DFT results

[SevenNet-l3i5 (machine-learned potential)] Sn2AlTaO6 (P4/mmm, no. 123) (remark: without LO-TO splitting): maximum zone-center phonon frequency (no LO-TO splitting) = 721 cm-1
[rVV10] AlN (aluminium nitride) (P63/mmc, no. 194) (remark: without LO-TO splitting): maximum zone-center phonon frequency (no LO-TO splitting) = 849 cm-1 [expt.: AlN (F-43m): highest zone-centre phonon 646 cm⁻¹ (film, infrared spectroscopic ellipsometry)]
[GFN1-xTB (tight binding)] SiGe (R-3m, no. 166) (remark: without LO-TO splitting): maximum zone-center phonon frequency (no LO-TO splitting) = 435 cm-1 [expt.: Si0.5Ge0.5 (diamond-type random alloy, Fd-3m): highest zone-centre phonon 490 cm⁻¹ (film, 300 K, Raman scattering)]
[DFT-PBEsol] Ba2F2ClI (P4mm, no. 99), -1% uniaxial strain along [110] (remark: without LO-TO splitting): maximum zone-center phonon frequency (no LO-TO splitting) = 276 cm-1
[DFT-PBEsol] MgCu2-type BaPd2 (remark: without LO-TO splitting): maximum zone-center phonon frequency (no LO-TO splitting) = 190 cm-1
[PET-MAD-S 1.6 (machine-learned potential)] MgCdSe2 (P63mc, no. 186), on the lattice of MgZnSe2 (remark: without LO-TO splitting): maximum zone-center phonon frequency (no LO-TO splitting) = 366 cm-1
[DFT-PBE] InAlAsBi (P3m1, no. 156) (remark: without LO-TO splitting): maximum zone-center phonon frequency (no LO-TO splitting) = 268 cm-1
[AM05] LiPdGa2 (Fm-3m, no. 225) (remark: without LO-TO splitting): maximum zone-center phonon frequency (no LO-TO splitting) = 392 cm-1
[PBE+D3(BJ)-ATM] Sb2O3 (diantimony trioxide) (P-3m1, no. 164) (remark: without LO-TO splitting): maximum zone-center phonon frequency (no LO-TO splitting) = 435 cm-1 [expt.: Sb2O3 (Pccn): highest zone-centre phonon 683 cm⁻¹ (by Raman scattering)]
[GFN1-xTB (tight binding)] Si5Ge7 (Cm) (remark: without LO-TO splitting): maximum zone-center phonon frequency (no LO-TO splitting) = 431 cm-1
[MACE-MPA-0 (machine-learned potential)] Ti2Cr2AlN3 (P63mc, no. 186) (remark: without LO-TO splitting): maximum zone-center phonon frequency (no LO-TO splitting) = 515 cm-1
[PET-OMat-S (machine-learned potential)] FeSi (iron monosilicide) (P213, no. 198), on the lattice of RuSi (remark: without LO-TO splitting): maximum zone-center phonon frequency (no LO-TO splitting) = 353 cm-1 [expt.: unstrained FeSi (cubic, P213): highest zone-centre phonon 466 cm⁻¹ (single crystal, 20 K, infrared reflectivity with Kramers-Kronig analysis)]
[MACE-MPA-0 (machine-learned potential)] MgFeO2 (P4/mmm) (remark: without LO-TO splitting): maximum zone-center phonon frequency (no LO-TO splitting) = 621 cm-1
[PBE+D3(BJ)] α-vanadia, at 2 GPa (remark: without LO-TO splitting): maximum zone-center phonon frequency (no LO-TO splitting) = 1023 cm-1 [expt.: V2O5 (Pmmn) at ambient pressure: highest zone-centre phonon 992 cm⁻¹ (Raman spectroscopy)]
[PET-OMat-S (machine-learned potential)] rock-salt ScN (Fm-3m) (remark: without LO-TO splitting): maximum zone-center phonon frequency (no LO-TO splitting) = 278 cm-1 [expt.: ScN (Fm-3m): highest zone-centre phonon 340.7 cm⁻¹ (film, spectroscopic ellipsometry)]
[DFT-PBEsol] Ni3Al (trinickel aluminide) (Fm-3m, no. 225), at 6 GPa (remark: without LO-TO splitting): maximum zone-center phonon frequency (no LO-TO splitting) = 352 cm-1